- AgCu₂Sc₃Se₆ (space group #12): AMSET without the carriers' screening of phonons (r2SCAN's bands fitted to HSE06's, with spin-orbit coupling) AMSET peak σS² along the most favourable axis divided by σS² along the least favourable axis at equal n-type doping and 900 K 6.8, AMSET-calculated best-axis power factor (PF) at 900 K, maximized over electron concentration 23.3 μW/(cm K²), σ (AMSET, ne = 10¹⁹ cm⁻³, T = 900 K) 10 S/cm, AMSET carrier mobility at an n-type doping level of 10¹⁹ cm⁻³ and T = 900 K 6 cm²/Vs
- Rh₃Sn₂Sb (space group #189): DFT (PBEsol) magnetic moment per atom 0.00 Bohr magnetons per atom
- La₅Ir₃ (space group #82): r2SCAN meta-GGA density ρ 9.24 g/cm^3, decomposition energy ΔEd (compound minus competing phases) -11 meV/atom, atomization energy per atom 5.86 eV/atom, DOS at the Fermi level 0.60 per eV per atom
- TlSbO₃ (space group #182): Boltzmann equation in r2SCAN+rVV10 coherence fraction κC/(κP + κC) at 300 K from r2SCAN BTE calculations 6.00 %, r2SCAN+rVV10 anisotropy ratio (max/min) of the lattice thermal conductivity at 300 K 7.3, lowest directional κL at 300 K (r2SCAN, phonon BTE) 0.63 W m-1 K-1, r2SCAN+vdW average phonon linewidth-to-frequency ratio at 300 K 1.5 %, average lattice thermal conductivity at 300 K from the Boltzmann transport equation with r2SCAN 3.27 W m-1 K-1
- α-Zn₃V₂O₈: HSE06 hybrid DFT computed Eg (direct) 4.40 eV; vs experimental value: band gap 2.96 eV (powder, UV-vis absorption edge with integrating sphere)
- Li₂Cd₃Te₄ (space group #215): r2SCAN, of the electrons alone, at long wavelengths refractive index anisotropy (Δn) 0.000, refractive index n 2.543
- TiIr (space group #123): r2SCAN meta-GGA average volume per atom 14.9 Å^3/atom; vs experimental value: volume 14.74 Å³/atom (diffraction)
- hexagonal MgB₂: r2SCAN meta-GGA intrinsic resistivity at 300 K 6.4 uOhm cm; vs experimental value: resistivity 10 μΩ cm (AlB2 type, 300 K, clean sample)
- HfNb₂Cu (space group #12): r2SCAN meta-GGA ΔHf -0.06 eV/atom
- DyAs (space group Fm-3m): r2SCAN meta-GGA ρ(300 K) for 8 nm × 8 nm wire from r2SCAN 106.5 uOhm cm
- MgZnSiO₄ (space group #62): r2SCAN meta-GGA electronic dielectric constant 3.04, wavenumber of the lowest optical phonon at the Γ point 58 cm^-1, highest phonon frequency at Γ with the non-analytical term correction 1054 cm^-1
- K₂NiTe₂ (space group #71): r2SCAN+rVV10 with independent particles and HSE06's gap, at 589 nm double refraction at 589 nm (if that is longer than the direct-gap wavelength) 1.116, n at 589 nm (for ħω < direct Eg) 2.71
- Ta₄WRu (space group #65): r2SCAN meta-GGA magnetic moment per atom 0.00 Bohr magnetons per atom
- LiMg₂SbP (space group #71): rev-vdW-DF2 ΔHf -0.52 eV/atom
- Mg₃Ga₃N₅ (space group #14): r2SCAN meta-GGA ground-state exciton binding energy including lattice screening 0.0194 eV, radius of the lowest excitonic state with phonon screening 31.2 angstrom, proportion of the lowest exciton's binding energy removed by lattice screening, whether it is direct or indirect 74 %, phonon energy ħω below which 90% of the lattice screening arises 96 meV
- FeNi₉ (space group #83): r2SCAN meta-GGA shear modulus of elasticity 104 GPa, elastic modulus 269 GPa
- ZnZrN₂ (space group #33): r2SCAN meta-GGA average volume per atom 13.6 Å^3/atom
- Ga₄Al₆BiSb₇As₂ (space group #1): r2SCANh computed energy gap 1.58 eV
- CuFeSe₂ (space group #115): r2SCAN meta-GGA shear modulus of elasticity 21 GPa, elastic modulus 57 GPa
- DyCuZnAl₂ (space group #107): DFT (PBEsol) shear modulus of elasticity 54 GPa, elastic modulus 136 GPa
- Zr₂TiGeO₈ (space group #82): r2SCAN+rVV10 B0 225 GPa
- Hg₂GeTe₄ (space group #82), temperature: 300: Boltzmann equation in r2SCAN+rVV10 average lattice thermal conductivity at 300 K from the Boltzmann transport equation with r2SCAN 1.09 W m-1 K-1, lowest directional κL at 300 K (r2SCAN, phonon BTE) 0.79 W m-1 K-1, κL,max/κL,min at 300 K (r2SCAN, BTE) 1.58, mean relative phonon linewidth at 300 K (BTE, r2SCAN) 2.72 %, coherence fraction κC/(κP + κC) at 300 K from r2SCAN BTE calculations 5.09 %; vs experimental value: thermal conductivity 1 W/(m K) (polycrystal, 323 K, less the electrons' part)
- BiMgSeI₃ (space group #156): r2SCAN+rVV10 average volume per atom 34.6 Å^3/atom
- Hg₂ZnTe₃ (space group #36): r2SCAN meta-GGA density ρ 7.14 g/cm^3, decomposition energy ΔEd (compound minus competing phases) 10 meV/atom, atomization energy per atom 1.84 eV/atom
- LaNiC2 (space group Amm2), (211) surface, no spin: r2SCAN meta-GGA surface energy per unit area 1.44 J/m2
- PbSnS2 (space group P21/m): HSE06 hybrid DFT computed energy gap 1.21 eV; vs experimental value: PbSnS2 (Pnma): optical gap 1.05 eV
- CaZn₂TiTaN₅ (space group #9): HSE06 hybrid DFT computed Eg (direct) 3.56 eV, density ρ 5.79 g/cm^3
- Pb₂FeRuO₆ (001) (space group #107): r2SCAN meta-GGA (remark: may be polar) surface energy per unit area 0.99 J/m2
- Cu₃Al₁₃O₂₆H₁₀ (space group #166): r2SCAN meta-GGA shear modulus of elasticity 83 GPa, elastic modulus 215 GPa
- CdGe2Te2I2 (space group P-3m1): a learned potential, harmonic, on a structure that the potential relaxed and DFT didn't minimum optical mode frequency at Γ from a machine-learning force field (MLFF, imaginary modes negative) 17 cm^-1, highest Γ-point phonon frequency without LO-TO splitting (machine-learning potential) 210 cm^-1, MLIP-predicted frequency of the softest cell-doubling mode (negative for an unstable mode) 12 cm^-1, MLIP minimum phonon frequency ω_min (negative if imaginary, otherwise 0) 0 cm^-1, phonon ω_max (MLIP) 212 cm^-1, average vibrational frequency calculated with a machine-learned force field 102 cm^-1
- Os₄Al₄Ge₃ (space group #116): r2SCAN meta-GGA density ρ 11.16 g/cm^3, decomposition energy ΔEd (compound minus competing phases) 51 meV/atom, atomization energy per atom 5.64 eV/atom
- CH2 (space group Pnma): HSE06+D3 average volume per atom 7.3 Å^3/atom